First-principles data

[r²SCAN+rVV10] 3R-WS2 (R3m), sheet, 2 layers: computed VBM–CBM gap = 1.50 eV [experiment: WS2 (3-layer polytype, R3m): optical gap = 1.7 eV (nanostructure, 2 layers, photoluminescence)]